PBE run on Hf3Zr3Ti2O16 in C2 finished: E_form = -3.32 eV/atom
SevenNet-l3i5 (machine-learned potential) run on AgF2H in R-3m finished: E_form = -1.33 eV/atom
PBE run on Pb2GeSn in P3m1 (remark: doubtful: it includes the strain energy of another functional's geometry) finished: E_form = 0.28 eV/atom
PET-OMat-S (machine-learned potential) run on MnP-type FeP in Pnma finished: E_form = -0.62 eV/atom; vs experimental value: formation enthalpy -30 kcal/mol (298 K)
PBE run on Ta4NiP in P4/mcc finished: E_form = -0.47 eV/atom
PET-MAD-S 1.6 (machine-learned potential) run on WTaTe4 in P-6m2 (remark: doubtful: it includes the strain energy of another functional's geometry) finished: E_form = -0.24 eV/atom
PBE+D3(BJ) run on InGa3Se3S in P3m1 finished: E_form = -0.55 eV/atom
r2SCAN run on KNa4AgSb2 in R-3m (remark: doubtful: it includes the strain energy of another functional's geometry) finished: E_form = -0.50 eV/atom
PBEsol run on MgRe4O8 in R-3m finished: E_form = -1.44 eV/atom
PBEsol run on AlB2As2P in P3m1 finished: E_form = -0.02 eV/atom
PBEsol run on GaSc3N4 in I4/mmm (remark: doubtful: it includes the strain energy of another functional's geometry) finished: E_form = -1.56 eV/atom
rSCAN run on KMgLaH6 in P3m1 (remark: doubtful: it includes the strain energy of another functional's geometry) finished: E_form = -0.44 eV/atom
PET-MAD-S 1.6 (machine-learned potential) run on ThCr2Si2-type BaPd2As2 finished: E_form = -0.84 eV/atom
RPBE run on Fe2BSb in P21 finished: E_form = 0.25 eV/atom
LDA run on Fe2Co2Pd in I4mm finished: E_form = 0.06 eV/atom
PBE run on GeSn7 in P-43m finished: E_form = 0.02 eV/atom
PBEsol run on AgCuNiAl in F-43m finished: E_form = -0.14 eV/atom
PET-OMat-S (machine-learned potential) run on half-Heusler HfPtGe in F-43m finished: E_form = -0.97 eV/atom
PET-OMat-S (machine-learned potential) run on NbMoN2 in P3m1 finished: E_form = -0.46 eV/atom
PET-OMat-S (machine-learned potential) run on Na2Li2SeTe in P4mm finished: E_form = -1.09 eV/atom
revTPSS run on CoPt in Pm-3m finished: E_form = 0.10 eV/atom; vs experimental value: CoPt (P4/mmm): formation enthalpy -25 kJ/mol (thermochemical compilation)
PBE run on GaIn2N2As in P3m1 finished: E_form = 0.02 eV/atom
SevenNet-l3i5 (machine-learned potential) run on Zr2Ni2GeSi3 in Pm (remark: doubtful: it relaxed to a cell whose proportions differ from the given one's by over 8%) finished: E_form = -0.47 eV/atom
LAK run on Ba2TiTaO6 in P4/mmm (remark: doubtful: it includes the strain energy of another functional's geometry) finished: E_form = -3.37 eV/atom